Computed values

Q: What does SCAN give for CsInTe2 in C2/c?
A: The average volume per atom is 43.9 Å³ per atom.
In experiments on it, the volume is 42.56 Å³/atom (293 K, diffraction).

Q: What does r2SCAN with spin-orbit coupling give for NaCl-type tin monotelluride (based on the r2SCAN crystal structure)?
A: The theoretical bandgap is 0.10 eV.
In experiments on SnTe (Fm-3m), the band gap is 0.18 eV (NaCl type, 300 K).

Q: What does HSEsol give for Fe1 La4 Sb2 Se10 in Pbcm?
A: The formation energy is -1.52 eV/atom.

Task: estimate the PBE+D3 result for lanthanum oxide bromide in P4/nmm.
Answer: average volume per atom 21.1 Å³ per atom
When LaOBr (P4/nmm) is measured, the volume is 21.31 Å³/atom (diffraction).

Task: estimate the PET-OMat, Reuss's bound at 300 K, on a structure that the potential relaxed and DFT didn't result for zincochromite (zinc chromite).
Answer: bulk modulus K 163 GPa
Measurements on it find a bulk modulus of 183.1 GPa (spinel).

Task: estimate the B3LYP result for B3 beryllium telluride.
Answer: bulk modulus K 55 GPa
Experimentally, BeTe (F-43m) has a bulk modulus of 66.8 GPa (zinc blende (B3), powder, 300 K).

Q: What does DFT (LDA) give for In4(P2S6)3 in P21/c?
A: The formation energy is -0.40 eV/atom.

Task: estimate the DFT (LDA) result for I4 S1 Tl6 in P4/mnc.
Answer: average volume per atom 33.2 Å³ per atom
Measurements on it find a volume of 36.69 Å³/atom (293 K, diffraction).

Q: What does DFT-PBEsol give for rubidium iron molybdate in P-3m1 (remark: the highest polar mode's)?
A: The transverse optical phonon frequency at the Γ point is 944 cm^-1.

Task: estimate the rev-vdW-DF2 result for yttrium hexaboride in Pm-3m.
Answer: average volume per atom 9.8 Å³ per atom

Task: estimate the r2SCAN0 result for silver tungsten oxide in Pnn2.
Answer: theoretical bandgap 4.37 eV
Experimentally, it has an optical gap of 3.22 eV (at an unstated temperature, on a commercial sample).

Task: estimate the vdW-DF-cx result for Mn5 O12 Si3 in Ia-3d.
Answer: a 11.786 angstrom
Experimentally, it has a = 11.85 Å (diffraction).